Compound & Space group & System & Method & Calculated band gap [eV] & measured \\
\hline
RhHfBaP$_{2}$ & F222 & - & PBEsol & 0.00 & - \\
CuRb$_{2}$KO$_{2}$ & I4/mmm & - & HSE06 & 2.47 & - \\
VHf2MoC4 & Pmmm & - & HSE06 & 0.00 & - \\
Al$_{5}$Sb$_{3}$O$_{3}$ & Pmm2 & - & LDA & 0.00 & - \\
AlIn$_{3}$N$_{3}$As & Cm & lattice fixed to that of Ga$_{3}$AlN$_{3}$As & HSE06 & 0.00 & - \\
Zn$_{2}$Ga$_{2}$Mg & I4/mmm & - & HSE06 & 0.00 & - \\
MgLiKSe$_{2}$ & I$\bar{4}$m2 & - & r2SCAN & 3.12 & - \\
PbSn$_{2}$Ta$_{9}$ & C2/m & -2.4% biaxial strain parallel to (100) & PBEsol & 0.00 & - \\
Cd$_{2}$CaP$_{2}$ & P$\bar{3}$m1 & - & HSE06 & 1.52 & band gap 1.58 eV (powder, photoluminescence) \\
Hf8Fe3Ni & P422 & - & HSE06 & 0.00 & - \\
Sn$_{2}$GaAgBa & I$\bar{4}$m2 & - & optB88-vdW & 0.00 & - \\
GaZrSc & I4mm & - & HSE06 & 0.00 & - \\
CaGeC & P4/nmm & - & HISS & 0.00 & - \\
PtTl$_{2}$Br$_{2}$Cl$_{4}$ & I4/mmm & - & GW (G0W0@r2SCAN) & 3.16 & - \\
InGa6P5As2 & R3m & -1.5% uniaxial strain along [11-20] & HSE06 & 1.23 & - \\
Al$_{5}$Ru & P2/m & - & HSE06 & 0.00 & - \\
TiLi$_{2}$N$_{2}$ & P$\bar{3}$m1 & uniaxial strain ε = +2.4% along [1$\bar{1}$00] & DD-RSH-CAM & 2.18 & - \\
InSc$_{2}$N$_{3}$ & Immm & +1.6% biaxial strain parallel to (010) & LDA & 0.97 & - \\
PbGe$_{2}$SeTe$_{2}$ & P3m1 & - & rVV10 & 0.69 & - \\
Sn$_{2}$HfGeO$_{8}$ & P2/m & - & MS2 & 2.01 & - \\
ordered Sr$_{0.5}$Ca$_{0.5}$S & R$\bar{3}$m & +3% biaxial strain parallel to (10$\bar{1}$0) & DD-RSH-CAM & 4.02 & - \\
HgGaAlS3Se & P1 & -2% biaxial strain in the (010) plane & PBEsol & 1.50 & - \\
zinc fluorozirconate & R$\bar{3}$ & under uniaxial strain of +1.6% in the [0001] direction, other dimensions fixed & HSE06 & 8.79 & - \\
Ga$_{2}$Na$_{2}$OSe$_{3}$ & C2 & - & HSE06 & 2.75 & - \\
ordered Mg$_{0.5}$Zn$_{0.5}$O & P$\bar{4}$m2 & - & GW (G0W0@r2SCAN) & 4.13 & Mg0.5Zn0.5O (alloy): band gap 4.5 eV (film) \\
ordered In$_{0.75}$Al$_{0.25}$As$_{0.5}$Sb$_{0.5}$ & P3m1 & uniaxial strain ε = -1% along [0001] & HSEsol & 0.18 & - \\
ordered Sc$_{0.5}$Al$_{0.5}$N & P4/mmm & +2.4% biaxial strain parallel to (001) & HSE06 & 1.90 & - \\
TiInF$_{5}$ & Imm2 & - & LDA & 1.61 & - \\
HgNa$_{2}$SiS$_{4}$ & I$\bar{4}$2m & uniaxial strain ε = -4.5% along [110] & r2SCAN & 1.61 & - \\
CoV & P2$_{1}$/m & - & r2SCAN & 0.00 & - \\
Ag2Au2SeS & Pm & - & GW (G0W0@r2SCAN) & 1.36 & - \\
gamma-dimagnesium silicate & - & -3.6% biaxial strain parallel to (001) & optB88-vdW & 5.26 & unstrained Mg2SiO4 (forsterite, Pnma): band gap 7.8 eV \\